Calculated properties

According to HSE06, In7P2As2Sb3 in I-4m2 (remark: doubtful: the gap is so narrow that the bands may be inverted) has a hole conductivity effective mass (directional harmonic mean) of 0.056 mₑ.
At the optB88-vdW level, BiKSe2 in R3m (at 3 GPa) shows a calculated lowest direct bandgap of 1.451 eV. In the lab, BiKSe2 (alloy, Fm-3m) at ambient pressure shows a band gap of 0.84 eV (diffuse reflectance).